We ran DFT (PBEsol) on TaNbC2 [Pmm2] and found that its density of states within about 0.2 eV of the Fermi level is 0.805 states/eV per atom, its mean Fermi velocity is 3.512 10⁵ m/s, its shear modulus (Hill average) is 125.2 GPa, its Young's modulus (Hill average) is 329.6 GPa, its Poisson's ratio (Hill average) is 0.316 and its longitudinal speed of sound in a polycrystal is 6.535 km/s.
We ran DFT (PBE) on AuGaO2 [P4mm] and found that its density of states within about 0.2 eV of the Fermi level is 0.324 states/eV per atom and its mean Fermi velocity is 2.219 10⁵ m/s.
We ran DFT (PBEsol) on ZrAl [P4/mmm] (+1.6% uniaxial strain along [001]) and found that its density of states within about 0.2 eV of the Fermi level is 0.754 states/eV per atom, its mean Fermi velocity is 4.906 10⁵ m/s, its energy relative to the unstrained cell is 1.432 meV/atom and its uniaxial stress, positive in tension is 1.532 GPa.
When AgGaSSe [Pm] is calculated with DFT-LDA, the density of states within about 0.2 eV of the Fermi level is 0.356 states/eV per atom.
We ran r2SCAN meta-GGA on AsLiRh2 [Fm-3m] (at a pressure of 12 GPa) and found that its density of states within about 0.2 eV of the Fermi level is 0.482 states/eV per atom and its mean Fermi velocity is 3.240 10⁵ m/s.
When MoW7 [P-4m2] (under uniaxial strain of +3% in the [110] direction) is calculated with optB88-vdW, the density of states within about 0.2 eV of the Fermi level is 0.367 states/eV per atom.
We ran DFT (PBE) on Co6TaW [P-6m2] (-0.75% (0001) biaxial strain) and found that its density of states within about 0.2 eV of the Fermi level is 0.901 states/eV per atom.
We ran DFT (PBEsol) on Ag2H2Pt [Immm] (under uniaxial strain of +0.75% in the [010] direction) and found that its density of states within about 0.2 eV of the Fermi level is 0.155 states/eV per atom, its energy relative to the unstrained cell is 0.056 meV/atom and its uniaxial stress, positive in tension is 0.206 GPa.
We ran vdW-DF on CoCu3 [Pmm2] and found that its density of states within about 0.2 eV of the Fermi level is 0.806 states/eV per atom, its spin polarisation near the Fermi level is -54.83 % and its largest spin moment on one atom is 1.399 μB.
When rutile TaO2 [P42/mnm] is calculated with MS2, the density of states within about 0.2 eV of the Fermi level is 0.389 states/eV per atom.
When PdPtSi2 [Pmn2_1] (+2% (001) biaxial strain) is calculated with DFT (PBE), the density of states within about 0.2 eV of the Fermi level is 0.252 states/eV per atom, the energy relative to the unstrained cell is 7.901 meV/atom and the mean in-plane stress, positive in tension is 4.256 GPa.
We ran DFT (PBE) on NbO6Sr2Ti [P4/mmm] (under uniaxial strain of +1.6% in the [100] direction) and found that its density of states within about 0.2 eV of the Fermi level is 0.208 states/eV per atom, its energy relative to the unstrained cell is 2.671 meV/atom and its uniaxial stress, positive in tension is 4.315 GPa.
We ran rev-vdW-DF2 on PtSe4Ta [P2/m] and found that its density of states within about 0.2 eV of the Fermi level is 0.524 states/eV per atom.
We ran r2SCAN meta-GGA on CoSi2W [P4/mmm] and found that its density of states within about 0.2 eV of the Fermi level is 0.578 states/eV per atom and its mean Fermi velocity is 4.768 10⁵ m/s.
We ran DFT-LDA on a sheet of NbWS2Se2 (-0.75% biaxial strain in its plane) and found that its density of states within about 0.2 eV of the Fermi level is 0.659 states/eV per atom.
We ran DFT (PBE) on CHfNNb [P4/mmm] (+1.5% (001) biaxial strain) and found that its density of states within about 0.2 eV of the Fermi level is 0.370 states/eV per atom, its mean Fermi velocity is 7.707 10⁵ m/s, its energy relative to the unstrained cell is 9.998 meV/atom and its mean in-plane stress, positive in tension is 9.336 GPa.
We ran DFT (PBE) on AlCMoTi [P-3m1] (+2% (0001) biaxial strain) and found that its density of states within about 0.2 eV of the Fermi level is 0.297 states/eV per atom.
We ran LDA (VWN) on C2TlYZn [P-4m2] (fixed ScZnTlC2 cell) (remark: doubtful) and found that its density of states within about 0.2 eV of the Fermi level is 0.308 states/eV per atom.
We ran DFT (PBE) on TaW [Cmmm] and found that its density of states within about 0.2 eV of the Fermi level is 0.759 states/eV per atom, its mean Fermi velocity is 6.318 10⁵ m/s and its energy relative to the Amm2 structure is 8.40 meV/atom.
When AuIn4 [Ccce] is calculated with vdW-DF2, the density of states within about 0.2 eV of the Fermi level is 0.497 states/eV per atom.
We ran DFT (PBEsol) on AgAlTe2 [P-3m1] (-1.5% biaxial strain in the (0001) plane) and found that its density of states within about 0.2 eV of the Fermi level is 0.188 states/eV per atom, its mean Fermi velocity is 5.258 10⁵ m/s, its energy relative to the unstrained cell is 2.862 meV/atom and its mean in-plane stress, positive in tension is -1.284 GPa.
We ran r2SCAN meta-GGA on GeHfSi [F222] and found that its density of states within about 0.2 eV of the Fermi level is 0.290 states/eV per atom.
We ran DFT (PBEsol) on Au2In3Pd [P3m1] (fixed NiAu2In3 cell) (remark: doubtful) and found that its density of states within about 0.2 eV of the Fermi level is 0.286 states/eV per atom.
When CrTaTe4 [P2/m] is calculated with DFT-LDA, the density of states within about 0.2 eV of the Fermi level is 0.456 states/eV per atom, the spin polarisation near the Fermi level is -2.30 % and the largest spin moment on one atom is 2.433 μB.
As measured, V (Im-3m) has a C11 of 230.9 GPa (298 K, ultrasonic pulse superposition) and a C12 of 119 GPa (single crystal, 300 K). When body-centered cubic vanadium metal is calculated with revPBE, the density of states within about 0.2 eV of the Fermi level is 1.818 states/eV per atom, the mean Fermi velocity is 3.818 10⁵ m/s, the elastic constant C11 is 250.4 GPa and the elastic constant C12 is 135.9 GPa.
We ran r2SCAN meta-GGA on cubic O3SrV (+1% (111) biaxial strain) (remark: doubtful: the average over energy may be far from the value at the Fermi level itself, and can even change the other way) and found that its density of states within about 0.2 eV of the Fermi level is 0.283 states/eV per atom and its spin polarisation near the Fermi level is 91.50 %.
When Ta2HfSi6 [C222] is calculated with SCAN, the density of states within about 0.2 eV of the Fermi level is 0.198 states/eV per atom.
When cubic perovskite calcium ruthenium trioxide is calculated with DFT (PBEsol), the density of states within about 0.2 eV of the Fermi level is 0.573 states/eV per atom, the spin polarisation near the Fermi level is 9.13 % and the largest spin moment on one atom is 1.008 μB.
When GeMgSb2Zn [P-6m2] (at a pressure of 0.5 GPa) is calculated with DFT (PBEsol), the density of states within about 0.2 eV of the Fermi level is 0.380 states/eV per atom.
We ran DFT (PBE) on NiSi4Ti2V [Pm] (remark: doubtful: the average over energy may be far from the value at the Fermi level itself, and can even change the other way) and found that its density of states within about 0.2 eV of the Fermi level is 0.546 states/eV per atom.
When Co2NiSi6 [I4/mmm] (+1% (100) biaxial strain) is calculated with DFT (PBE), the density of states within about 0.2 eV of the Fermi level is 0.262 states/eV per atom, the energy relative to the unstrained cell is 2.482 meV/atom and the mean in-plane stress, positive in tension is 2.948 GPa.
When CuInO2 [P3m1] (+1% uniaxial strain along [0001]) is calculated with PBE+D3(BJ), the density of states within about 0.2 eV of the Fermi level is 0.446 states/eV per atom, the mean Fermi velocity is 1.834 10⁵ m/s, the energy relative to the unstrained cell is 0.337 meV/atom and the uniaxial stress, positive in tension is 0.714 GPa.